{"compound": "tetragonal ordered Zn₀.₅Hg₀.₅La₂Se₄", "space_group": "I4̄", "system": "ε_biax = +2% in the (001) plane, all other strains zero", "method": "DFT (PBE)", "mean nearest-neighbor separation [Å]": 2.759, "minimum first-shell coordination distance d_min of Hg [Å]": 2.742, "longest Hg bond length in the first coordination shell [Å]": 2.742}
{"compound": "rhombohedral LaBiFe₂O₆", "space_group": "R3", "system": "ε_biax = +2% in the (0001) plane, all other strains zero", "observed": "unstrained LaBiFe2O6 (orthorhombic perovskite, Pnma): band gap 2.17 eV (ceramic, UV-Vis-NIR diffuse reflectance)", "method": "DFT (PBE)", "calculated band gap [eV]": 0.90}
{"compound": "rhombohedral ordered CdSn₀.₅Ge₀.₅O₃", "space_group": "R3", "system": "(0001) in-plane biaxial strain of -1%", "method": "DFT (PBE)", "out-of-plane strain normal to (0001) [%]": 0.999}
{"compound": "orthorhombic ordered WS₀.₅Se₁.₅", "space_group": "Pmn2₁", "system": "under +1.8% shear between [100] and [010]", "method": "rev-vdW-DF2", "strain energy E_s [meV atom⁻¹]": 0.333, "shearing stress [GPa]": 0.304}
{"compound": "cubic BaSnO₃", "space_group": "Pm3̄m", "system": "at 8 GPa", "observed": "BaSnO3 (perovskite, Pm-3m) at ambient pressure: band gap 3.0 eV (approximate)", "method": "GW (G0W0@PBE)", "calculated band gap [eV]": 2.92}
{"compound": "bcc Ag", "method": "WC", "avg. Fermi velocity v_F [10⁵ m/s]": 13.57}
{"compound": "rhombohedral Sb", "observed": "volume 29.99 Å³/atom (78 K, diffraction)", "method": "DFT-LDA", "V/N [Å³/atom]": 28.9}
{"compound": "rhombohedral Bi₂Se₃", "space_group": "R3̄m", "system": "(0001) in-plane biaxial strain of +2%", "observed": "unstrained Bi2Se3 (R-3m): volume 28.38 Å³/atom (diffraction)", "method": "optB88-vdW", "V/N [Å³/atom]": 30.9}
{"compound": "orthorhombic ordered Mg₀.₂Cd₀.₄Zn₀.₄Te", "space_group": "Imm2", "method": "PET-OMAD-S (machine-learned potential)", "V/N [Å³/atom]": 31.5}
{"compound": "hexagonal TiSn", "space_group": "P6₃/mmc", "method": "DFT (PBEsol)", "V/N [Å³/atom]": 24.5}
{"compound": "hexagonal Na₄CaCS", "space_group": "P6̄m2", "method": "SevenNet-l3i5 (machine-learned potential)", "enthalpy of formation [eV per atom]": -0.03}
{"compound": "hexagonal Zn₄As₂Se", "space_group": "P6̄m2", "method": "DFT (PBEsol)", "enthalpy of formation [eV per atom]": -0.12}
{"compound": "beta-Si₃N₄", "system": "(0001) in-plane biaxial strain of +0.75%", "observed": "unstrained Si3N4 (P63/m): volume 10.39 Å³/atom (200 K, diffraction)", "method": "PET-OMat-S (machine-learned potential)", "V/N [Å³/atom]": 10.7}
{"compound": "rhombohedral Cr₂O₃", "space_group": "R3̄c", "observed": "ordered moment 2.76 μB (for Cr, extrapolated to 0 K)", "method": "revPBE", "highest spin moment of any atom [Bohr magnetons]": 2.563}
{"compound": "SrFe2ZrO6", "space_group": "P4/mmm", "method": "DFT (PBEsol)", "enthalpy of formation [eV per atom]": -2.10}
{"compound": "WC-type WN", "observed": "bulk modulus 342 GPa (powder, hydrostatic volume compression)", "method": "DFT (PBE)", "compression modulus [GPa]": 375}
{"compound": "Pt2Cu3Al5", "space_group": "P4/mmm", "method": "r2SCAN meta-GGA", "lowest zone-center optical phonon frequency (negative if imaginary) [1/cm]": 60.55}
{"compound": "anti-Ruddlesden-Popper Ca4Sb2O", "space_group": "I4/mmm", "method": "DFT (PBE)", "enthalpy of formation [eV per atom]": -1.63}
{"compound": "tetragonal CoCu₂Al", "space_group": "P4mm", "method": "EAM (force field)", "remark": "doubtful: it relaxed to a cell whose proportions differ from the given one's by over 8%; without LO-TO splitting", "maximum zone-center phonon frequency (no LO-TO splitting) [1/cm]": 284}
{"compound": "rhombohedral MgGeN₂", "space_group": "R3m", "system": "ε_biax = +1.6% in the (0001) plane, all other strains zero", "method": "DFT (PBEsol)", "lowest zone-center optical phonon frequency (negative if imaginary) [1/cm]": 156.3}
{"compound": "Si7Ge", "space_group": "Cm", "method": "rSCAN", "remark": "doubtful: it includes the strain energy of another functional's geometry", "enthalpy of formation [eV per atom]": 0.02}
{"compound": "orthorhombic Pt₂Si", "space_group": "Pnma", "system": "with the lattice vectors of Ni₂Si", "method": "DFT (PBEsol)", "electronic density of states near the Fermi level (within about 0.4 eV) [states/eV per atom]": 0.268}
{"compound": "hexagonal ordered W₀.₆Mo₀.₄N", "space_group": "P6̄m2", "method": "PET-MAD-S 1.6 (machine-learned potential)", "lowest zone-center optical phonon frequency (negative if imaginary) [1/cm]": 49.10}
{"compound": "monoclinic MgCoTe₄", "space_group": "P2₁/c", "method": "SevenNet-0 (machine-learned potential)", "Voigt–Reuss–Hill shear modulus [GPa]": 18.10, "polycrystalline Young's modulus (Hill) [GPa]": 48.96, "Voigt-Reuss-Hill Poisson ratio ν_VRH": 0.352, "polycrystalline longitudinal elastic wave velocity v_l [km s⁻¹]": 3.463, "polycrystalline shear wave velocity [km s⁻¹]": 1.654, "Debye temperature from elastic constants [K]": 189.8}
{"compound": "fcc Fe", "space_group": "Fm3̄m", "observed": "density 7.65 g/cm³ (γ, fcc, high-temperature phase), a = 3.647 Å (γ, cF4, high-temperature phase)", "method": "DFT (PBE)", "remark": "not the ground state", "density ρ [g cm⁻³]": 8.760, "mean nearest-neighbor separation [Å]": 2.465, "cell length a [Å]": 3.485, "mean distance between the iron site and the 12 closest atoms [Å]": 2.465}
{"compound": "trigonal ordered Ta₀.₅Nb₀.₅N", "space_group": "P3̄m1", "system": "ε_biax = +2.4% in the (0001) plane, all other strains zero", "method": "DFT (PBE)", "electronic density of states near the Fermi level (within about 0.2 eV) [states/eV per atom]": 0.234, "strain energy E_s [meV atom⁻¹]": 29.50, "average in-plane normal stress (+ tensile, − compressive) [GPa]": 17.49}
{"compound": "rhombohedral CdMnO₂", "space_group": "R3̄m", "system": "(0001) in-plane biaxial strain of +2.4%", "method": "r2SCAN meta-GGA", "remark": "doubtful", "electronic density of states near the Fermi level (within about 0.2 eV) [states/eV per atom]": 0.060, "degree of spin polarisation around E_F [%]": 87.94}
{"compound": "Gd2GaAlO6", "space_group": "R-3", "method": "HSEsol", "calculated band gap [eV]": 6.27}
{"compound": "TiO2-II", "space_group": "Pbcn", "system": "-1.5% uniaxial strain along [001]", "method": "GFN1-xTB (tight binding)", "lowest zone-center optical phonon frequency (negative if imaginary) [1/cm]": 142.4}
{"compound": "monoclinic ScInAlN₃", "space_group": "C2/m", "method": "DFT-LDA", "V/N [Å³/atom]": 10.6}
{"compound": "Sc4RuZnGa2", "space_group": "R-3m", "method": "PET-OMAD-S (machine-learned potential)", "enthalpy of formation [eV per atom]": -0.59}
{"compound": "tetragonal Pb₃ZrTi₂O₉", "space_group": "P4mm", "method": "DFT (PBEsol)", "V/N [Å³/atom]": 13.1}